{"formula": "InGa3N4", "sg": "#25", "xc": "DD-RSH-CAM", "theoretical largest Eg near the Fermi energy [eV]": 2.347, "theoretical ε(lowest unoccupied) − ε(highest occupied) [eV]": 2.347, "measured": "InGa3N4 (alloy, P63mc): band gap = 2.55 eV (film, 105 nm, 295 K, optical transmission)"}
{"formula": "LaTaN2O", "sg": "#11", "case": "(010) surface plane, 5.8 Å film", "xc": "DFT (r2SCAN)", "ionization energy [eV]": 4.32}
{"formula": "Sn3Cu2Ag", "sg": "#167", "xc": "DFT (PBEsol)", "V/N [Å³/atom]": 19.7}
{"formula": "KTlInF7", "sg": "#38", "xc": "vdW-DF2", "remark": "doubtful: it includes the strain energy of another functional's geometry", "mixing enthalpy with respect to Cmmm KTl2F7 and Cmmm KIn2F7 [meV per atom]": 5.217}
{"formula": "CsPbIBr2", "sg": "Pmn21", "xc": "PET-MAD-S 1.6 (machine-learned potential)", "bulk modulus K [GPa]": 14}
{"formula": "α-Ga2O3", "sg": "R-3c", "case": "Nb substituting for Ga, 1 in 16", "xc": "DFT (PBEsol)", "remark": "doubtful: the moment doesn't fit the electron count, so bands are partly filled on this k-mesh", "M_tot per cell [μB]": 1.482, "highest spin magnetic moment among all atomic sites [μB]": 0.790}
{"formula": "Cd2Hg2STe3", "sg": "#8", "case": "(010) surface plane, 11.2 Å film", "xc": "HISS", "theoretical lowest direct band-gap energy E_dir [eV]": 1.671}
{"formula": "Ti3NTe", "sg": "Cmcm", "case": "neutral H interstitial, 30-atom cell", "xc": "optPBE-vdW", "mean density of states in a window of roughly ±0.4 eV centred on EF [states/eV per atom]": 0.701}
{"formula": "CrRu2", "sg": "#194", "case": "(10-10) surface plane, 3.6 Å film", "xc": "DFT (r2SCAN)", "theoretical bandgap [eV]": 0.00}
{"formula": "AuHf", "sg": "#129", "case": "neutral H_i, 32-atom cell, from the pure elements", "xc": "TM", "remark": "doubtful: it includes the strain energy of another functional's geometry", "ΔEf [eV]": -0.86}
{"formula": "Nb2Mo3Se10", "sg": "#8", "case": "2D slab, 1 layer", "xc": "HSEsol", "remark": "doubtful: this k-mesh is coarse for a metal", "ionization energy [eV]": 5.91}
{"formula": "Au2Zn2In", "sg": "#139", "case": "neutral Au_Zn, 25-atom cell, from the pure elements", "xc": "DFT (PBEsol)", "ΔEf [eV]": 0.24}
{"formula": "Zr5ScNbRh5", "sg": "P1", "case": "far pair", "xc": "SG4", "mean density of states in a window of roughly ±0.4 eV centred on EF [states/eV per atom]": 0.743}
{"formula": "ZrTiO4", "sg": "I41md", "xc": "DFT (PBEsol)", "theoretical lowest direct band-gap energy E_dir [eV]": 2.544, "measured": "ZrTiO4 (alloy, Pbcn): band gap = 3.65 eV (diffuse reflectance at room temperature)"}
{"formula": "Mo2SSe2Te", "case": "As_Se (site 2 of 2) in a sheet, 1 in 12", "xc": "DFT-LDA", "remark": "doubtful: it includes the strain energy of another functional's geometry", "substitution energy E_sub [eV]": 1.70}
{"formula": "MnFe2Ni", "sg": "#166", "xc": "hybrid DFT (HSE06)", "theoretical bandgap [eV]": 0.00}